orthorhombic GeTe by r2SCAN+rVV10 → modulus of elasticity in shear 33 GPa, elastic modulus 70 GPa; vs observed: GeTe (R3m): shear modulus = 20 GPa (resonant ultrasound spectroscopy at room temperature), Young's modulus = 50.9 GPa (resonant ultrasound spectroscopy at room temperature)
La3B15H2 (I4/mmm) by r2SCAN meta-GGA → modulus of elasticity in shear 108 GPa, elastic modulus 260 GPa
triclinic CuHgCdZnAlTe₅ (P1, #1) by r2SCAN+rVV10 → modulus of elasticity in shear 20 GPa, elastic modulus 53 GPa
tetragonal MgW₂O₆ (P4₂/mnm, #136) by r2SCAN meta-GGA → modulus of elasticity in shear 114 GPa, elastic modulus 289 GPa
triclinic MnAlNbO₅ (P1̄, #2) by r2SCAN+U → modulus of elasticity in shear 59 GPa, elastic modulus 153 GPa
GaGe8As (Imm2) by r2SCAN meta-GGA → modulus of elasticity in shear 53 GPa, elastic modulus 126 GPa
triclinic LiBa₄Ge₂ON₅ (P1, #1) by r2SCAN meta-GGA → modulus of elasticity in shear 23 GPa, elastic modulus 63 GPa
rhombohedral WTe₂ (R3̄m, #166) by r2SCAN+rVV10 → modulus of elasticity in shear 23 GPa, elastic modulus 59 GPa; vs observed: WTe2 (Pmn21): Young's modulus = 149.1 GPa (monolayer)
orthorhombic Ge₃O₃N₂ (Cmc2₁, #36) by r2SCAN meta-GGA → modulus of elasticity in shear 100 GPa, elastic modulus 260 GPa
rhombohedral MgMnTi₂O₆ (R3, #146) by r2SCAN+U → modulus of elasticity in shear 83 GPa, elastic modulus 215 GPa
monoclinic GdSiBO₅ (P2₁/c, #14) by r2SCAN meta-GGA → modulus of elasticity in shear 80 GPa, elastic modulus 202 GPa
orthorhombic Be₂Ge₃O₈ (Pmn2₁, #31) by r2SCAN meta-GGA → modulus of elasticity in shear 150 GPa, elastic modulus 367 GPa
orthorhombic GdAl(BO₃)₂ (Ibam, #72) by r2SCAN meta-GGA → modulus of elasticity in shear 50 GPa, elastic modulus 133 GPa
tetragonal Ru₃Pt₃Ga₁₀ (P4̄n2, #118) by r2SCAN meta-GGA → modulus of elasticity in shear 72 GPa, elastic modulus 189 GPa
TaWO4 (Cmmm) by r2SCAN+U → modulus of elasticity in shear 78 GPa, elastic modulus 210 GPa
tetragonal K₃CuO₂ (P4₁2₁2, #92) by r2SCAN+U → modulus of elasticity in shear 16 GPa, elastic modulus 40 GPa
tetragonal LiMoOF₄ (P4/n, #85) by r2SCAN+U+rVV10 → modulus of elasticity in shear 19 GPa, elastic modulus 47 GPa
NaSi2As3 (Cc) by r2SCAN meta-GGA → modulus of elasticity in shear 19 GPa, elastic modulus 51 GPa
rhombohedral MoO₃ (R3, #146) by r2SCAN+rVV10 → modulus of elasticity in shear 22 GPa, elastic modulus 61 GPa
rhombohedral Co₃RhO₆ (R3, #146) by r2SCAN meta-GGA → modulus of elasticity in shear 150 GPa, elastic modulus 381 GPa
rhombohedral ScCm₇Mo₆O₃₀ (R3̄, #148) by r2SCAN+U → modulus of elasticity in shear 30 GPa, elastic modulus 82 GPa
alpha-AgGaO₂ by r2SCAN+rVV10 → modulus of elasticity in shear 48 GPa, elastic modulus 132 GPa
orthorhombic PdS₂ by r2SCAN+rVV10 → modulus of elasticity in shear 27 GPa, elastic modulus 69 GPa
hexagonal Cr₂NbN₃ (P6₃/mmc, #194) by r2SCAN meta-GGA → modulus of elasticity in shear 202 GPa, elastic modulus 493 GPa
monoclinic KTl₃Cu₄O₄ (C2, #5) by r2SCAN+U → modulus of elasticity in shear 11 GPa, elastic modulus 28 GPa
Li2MgSnTe4 (I-4) by r2SCAN+rVV10 → modulus of elasticity in shear 10 GPa, elastic modulus 28 GPa
tetragonal BePt₄S₅ (P4̄m2, #115) by r2SCAN meta-GGA → modulus of elasticity in shear 39 GPa, elastic modulus 107 GPa
LaCuO2 (P63/mmc) by r2SCAN meta-GGA → modulus of elasticity in shear 27 GPa, elastic modulus 74 GPa
CaY2Bi2Te3 (P4/nmm) by r2SCAN+rVV10 → modulus of elasticity in shear 33 GPa, elastic modulus 82 GPa
triclinic Ag₂Cd₂GaAlTe₃Se₃ (P1, #1) by r2SCAN meta-GGA → modulus of elasticity in shear 16 GPa, elastic modulus 44 GPa
monoclinic Lu₂MoO₆ (C2/c, #15) by r2SCAN meta-GGA → modulus of elasticity in shear 58 GPa, elastic modulus 152 GPa
cubic Li₁₂U₃WN₁₂ (Im3̄m, #229) by r2SCAN meta-GGA → modulus of elasticity in shear 91 GPa, elastic modulus 229 GPa